Computed values

1. Mg2Zn4Se5S [P1]: hybrid DFT (HSE06) calculated minimum direct band gap 2.681 eV, direction-averaged hole mass mh (harmonic mean) 0.383 m0
2. C16H8N2 [P-1]: EV93 (remark: doubtful) direction-averaged hole mass mh (harmonic mean) 3.892 m0
3. LaGdNi4Ga2 [P-6m2]: PET-OMat-S (machine-learned potential) C44 22.34 GPa, Hill-averaged Poisson ratio 0.316, polycrystalline P-wave velocity 3.978 km s⁻¹, transverse sound velocity vt of the polycrystalline aggregate 2.063 km s⁻¹, Debye temperature derived from elastic moduli 264.1 K
4. Hg2Zn5S7 [I-4m2]: DFT-PBEsol K0 73 GPa
5. Nb3Al2 [P4/mbm], at 20 GPa: DFT-PBEsol average DOS within approximately ±0.2 eV of the Fermi level 0.363 states/eV per atom
6. MgHg2ZnTe4 [P-4m2]: DFT (r2SCAN) Debye temperature derived from elastic moduli 163.9 K
7. AgCuFe2O4 [P-6m2]: DFT (r2SCAN) lattice parameter a 3.023 Å, cell length c 11.99 Å, calculated density 6.077 g/cm3, average nearest-neighbour interatomic distance 1.960 Å
8. Nb2WTa5 [Imm2]: hybrid DFT (HSE06) calculated energy gap 0.0 eV
9. Lu3Ga2Al2N7 [R3m]: hybrid DFT (HSE06) calculated density 8.984 g/cm3, average nearest-neighbour interatomic distance 2.184 Å, lattice parameter a 3.135 Å, cell length c 53.16 Å, mean bond length between the Lu site and its 6 nearest neighbours 2.295 Å
10. Pb5GeO8 [P-1], -2% biaxial strain in the (001) plane: r2SCAN+rVV10 E(ε) − E(0) 6.565 meV per atom, average in-plane stress (σxx + σyy)/2 (tensile > 0) -3.133 GPa
11. Mg2Fe3Ge [R-3m]: WC calculated energy gap 0.0 eV
12. IrCo6Ag5 [Cmmm]: DFT-PBEsol (remark: without LO-TO splitting) highest optical phonon frequency at Γ 245 1/cm
13. Zn5Al2 [C2/c]: DFT-PBEsol average DOS within approximately ±0.4 eV of the Fermi level 0.296 states/eV per atom
14. Mg3MnN2O [P4/mmm]: DFT-PBEsol average DOS within approximately ±0.2 eV of the Fermi level 0.278 states/eV per atom, spin polarization around the Fermi energy 37.30 %, VRH shear modulus G 94.70 GPa, VRH-averaged elastic modulus E 228.1 GPa, C11 241.5 GPa, C12 50.78 GPa
15. Ti5Ga [Cmmm]: HISS average DOS within approximately ±0.2 eV of the Fermi level 0.844 states/eV per atom, VRH shear modulus G 63.85 GPa, VRH-averaged elastic modulus E 164.8 GPa, Hill-averaged Poisson ratio 0.291, polycrystalline P-wave velocity 6.457 km s⁻¹, transverse sound velocity vt of the polycrystalline aggregate 3.508 km s⁻¹
16. Nb8Sn3AuC4 [Imm2], at 6 GPa: DFT (r2SCAN) average volume per atom 15 Å³ per atom
17. CrRh [R-3m]: MACE-MPA-0 (machine-learned potential) (remark: not the ground state) average volume per atom 13 Å³ per atom
18. niobium diselenide (NbSe2) [P63/mmc], (0001)-plane biaxial strain: -2%: r2SCAN+D3(BJ) average volume per atom 21 Å³ per atom [lab value: unstrained NbSe2 (P-6m2): volume = 22.24 Å³/atom (diffraction)]
19. Rb4TlH5 [R-3m]: DFT (r2SCAN) formation energy per atom -0.1 eV atom⁻¹
20. ZnZrF6 [R-3]: CHGNet 0.3.0 (machine-learned potential) (remark: doubtful: the cell is unstable against strain in DFT) VRH shear modulus G 14.08 GPa, VRH-averaged elastic modulus E 27.57 GPa, C11 26.49 GPa, C12 -17.71 GPa, C13 11.88 GPa, C33 65.21 GPa
21. MgGeIn2O5 [P3m1], fixed CdGeIn2O5 cell: hybrid DFT (HSE06) calculated minimum direct band gap 2.244 eV
22. Ba3In2O6 [I4/mmm], (001)-plane biaxial strain: -2.4%, cell clamped out of plane: DFT-PBEsol (remark: doubtful) optical reflectivity at a wavelength of 589 nm 15.12 %
23. ordered Ta0.25Nb0.75P [P21/m], at 3 GPa: r2SCAN+rVV10 calculated energy gap 0.0 eV
24. Be2ZnCd5S8 [C2]: DFT (r2SCAN) direction-averaged hole mass mh (harmonic mean) 0.455 m0